Simulation summary

According to r²SCAN, Rb2CeO3 [C2/m, monoclinic] has a net magnetic moment of 0.00 μB/atom.

At the G0W0 with spin-orbit coupling level, Sr2AgScO4 [P4/mmm, tetragonal] shows a calculated band gap of 3.39 eV.

At the HSE06, as a correction to r²SCAN+rVV10 level, the (110) surface of Al2WO6 [P42/mnm] shows an ionisation energy by HSE06 of 8.79 eV and an electron affinity by HSE06 at the most stable face of 5.74 eV.

According to r²SCAN+rVV10, keatite (SiO2) has a volume of 13.1 Å³/atom. As measured, it has a volume of 13.34 Å³/atom (diffraction).

At the r²SCAN level, Ti40Si32B [P2, monoclinic] (no spin) shows a calculated band gap of 0.00 eV.

According to the study of a defect (r²SCAN+rVV10, along one configuration coordinate), a Tl atom occupying a Zn lattice site in CdZn2Se3 [Cc, monoclinic] has a width of the defect's emission band at half its height, at 300 K of 0.37 eV and a defect's Huang-Rhys factor of 25.5.

At the band alignment in G0W0 (on r²SCAN's bands) level, an AlTaO4(001) slab [P2/c, monoclinic] shows an ionisation energy by G0W0 of 8.92 eV and an electron affinity by G0W0 of 2.93 eV.

According to r²SCAN, chalcopyrite ZnSiAs2 has a net magnetic moment of 0.00 μB/atom.

According to r²SCAN+U, Li4Ni3Sn5O16 [P1, triclinic] has a bulk modulus of 142 GPa.

According to r²SCAN, TbPdGe [Pnma, orthorhombic] has a volume of 19.5 Å³/atom.

According to HSE06+D3, Al5As3S3 [Cm] has a net magnetic moment of 0.00 μB/atom.

According to r²SCAN+rVV10, 2H-NbS2 has an exfoliation energy of 22.9 meV/Å² and an exfoliation energy without the dispersion term of 4.7 meV/Å².

At the r²SCAN level, CsLuMgTe3 [Cmcm] shows a formation energy of -1.42 eV/atom.

At the r²SCAN+rVV10 level, Sc3SbTe2 [R3m, rhombohedral] (no spin) shows a density of 5.58 g/cm³, a cohesive energy of 4.70 eV/atom and a states at Fermi level of 0.463 per eV per atom.

At the r²SCAN level, CaAg11V12F72 [C2/m, monoclinic] (remark: the magnetic order is undecided) shows a net magnetic moment of 0.01 μB/atom.

At the r²SCAN level, Sr2Pd2Sb [C2/c] shows a bulk modulus of 61 GPa.

According to r²SCAN, Tb2RhAl4Si2 [I4/mmm, tetragonal] has a formation energy of -0.80 eV/atom.

According to HSE, Cs2PbO2 [P-1, triclinic] has a calculated least direct gap of 2.70 eV and a calculated band gap with spin-orbit coupling of 2.69 eV.

At the r²SCAN level, VXe15N16H16O48F32 [Cm] shows a formation energy of -0.59 eV/atom.

At the r²SCAN level, V5S4 [I4/m, tetragonal] shows a volume of 14.8 Å³/atom. In experiments on it, the volume is 14.47 Å³/atom (diffraction).

According to DD-r²SCANH with spin-orbit coupling, alpha-MoO3 [Pnma] has an excess of the least direct gap over the band gap by DD-r2SCANH of 0.96 eV.

At the r²SCAN level, a Ga2GeO5(110) slab [Cmcm, orthorhombic] shows an ionization energy of 7.35 eV.

At the r²SCAN+rVV10 level, Bi2Ga4O9 [Pbam, orthorhombic] shows a shear modulus of 58 GPa and a Young's modulus of 148 GPa.

At the HSE06, as a correction to r²SCAN+rVV10 level, the (1-11) surface of Cu2ZnSiSeS3 [P1] (remark: from the mean of two faces 0.8 eV apart; a learned potential puts a cut that couldn't be used 0.15 J/m² lower) shows an ionisation energy by HSE06 at the most stable face of 6.82 eV and an electron affinity by HSE06 of 4.09 eV.

At the r²SCAN level, the (31-2) surface of La3SbO3 [C2/m] shows a surface energy of 0.68 J/m2.

At the HSE level, stannite CuZn2InS4 [I-42m, tetragonal] shows a calculated least direct gap of 2.06 eV, a calculated band gap with spin-orbit coupling of 2.05 eV, a density of 4.38 g/cm³ and an energy above competing phases of 3 meV/atom.

At the r²SCAN level, a Ni2GaO4(100) slab [Fd-3m, cubic] (remark: on the Ga side of (100), next to Ni and O) shows a barrier to splitting adsorbed H2 in r2SCAN of 0.74 eV, a barrier to splitting gaseous H2 in r2SCAN of 0.63 eV and a transition-state energy for splitting H2 in r2SCAN of 0.63 eV.

According to a hydrogen-like model (on r²SCAN+rVV10's band mass), an interstitial F atom in HgGaSbTe [R3m, rhombohedral] (remark: a hydrogen-like estimate) has a defect's donor level by HSE06, below the conduction-band bottom of 0.00 eV and a defect's deepest level by HSE06, from the nearer band edge of 0.00 eV.

At the r²SCAN level, DyAg2In [Fm-3m] shows a volume of 20.8 Å³/atom. Measurements on DyAg2In (Fm-3m) find a volume of 20.62 Å³/atom (diffraction).

At the r²SCAN level, Cu2Sb-type MnAlGe [P4/nmm] shows a root-mean-square Fermi velocity of 4.85 10⁵ m/s.

According to r²SCAN, Zn17W18TcN36 [Cm, monoclinic] (remark: the magnetic order is undecided) has a net magnetic moment of 0.01 μB/atom.

According to GGA-PBEsol, Sc8Si7O24(PO4) [Cm, monoclinic] has a density of 3.39 g/cm³, an energy above competing phases of 47 meV/atom and a states at Fermi level of 0.18 per eV per atom.